formula, space group, system, measured, functional, enthalpy of formation [eV/atom]
Y2AsS, Pnma, -, -, DFT-r2SCAN, -1.97
In2GeSe, #122, -, -, r²SCAN+rVV10, -0.31
Sc2NbNi9, #123, -, -, DFT-r2SCAN, -0.36
Cu2ZnSnSeS3, #1, -, -, DFT-HSE06, -0.57
Sr7Cu8ZnO16, #8, -, -, DFT-HSE06, -1.63
YNiIn, #189, -, -, DFT-r2SCAN, -0.55
SrTe2, #140, -, -, r²SCANh, -1.38
iron(II) titanate, #2, -, "FeTiO3 (ilmenite, R-3): formation enthalpy -297.9 kcal/mol (298 K)", r²SCAN+U, -2.59
ScNbB3, Cmcm, -, -, DFT-r2SCAN, -0.87
Ca2Pd2Al, #15, -, -, DFT-r2SCAN, -0.79
Rb2MnF8, #62, -, -, r²SCAN+rVV10, -2.27
Ca3GeN, Pm-3m, no spin, -, DFT-r2SCAN, -0.86
Zn16Sn16As24N8Cl, #3, spin polarisation off, -, DFT-r2SCAN, -0.10
Ca3MoO6, R3, -, -, DFT-r2SCAN, -2.91
Zr3Tc2Tl, #123, -, -, DFT-r2SCAN, -0.37
Li3VO4, Pmn21, -, -, r²SCAN+rVV10, -2.58
Th2FeAl4Ge2, #139, -, -, DFT-r2SCAN, -0.51
Au5Pb, #216, -, -, r²SCAN+rVV10, 0.08
Ruddlesden-Popper strontium orthotitanate, -, -, "formation enthalpy -2288 kJ/mol (298 K, Kubaschewski's thermochemical tables)", DFT-r2SCAN, -3.36
CaAu2P4, #70, -, -, DFT-r2SCAN, -0.44
MoFe2 Laves phase, P63/mmc, -, -, DFT-r2SCAN, 0.14
Y4AgS2, #63, -, -, DFT-r2SCAN, -1.41
KCu2Ga3, Cmcm, -, -, DFT-r2SCAN, -0.16
Bi6WO12, #148, -, -, DFT-r2SCAN, -1.54
CaNiAl9, P63/mmc, -, -, DFT-r2SCAN, -0.25
CaGeN2, #166, -, -, DFT-r2SCAN, -0.49
Sc11Co4In9, #65, -, -, r²SCAN+rVV10, -0.51
Li7Sr3, #127, spin polarisation off, -, r²SCAN+rVV10, 0.01
CsNaCdS2, #119, -, -, DFT-HSE06, -1.05
Mo5As4, #87, -, -, DFT-r2SCAN, -0.32
ScNbNi6, P63/mmc, -, -, DFT-r2SCAN, -0.34
Ni2Pd, #141, -, -, DFT-r2SCAN, 0.03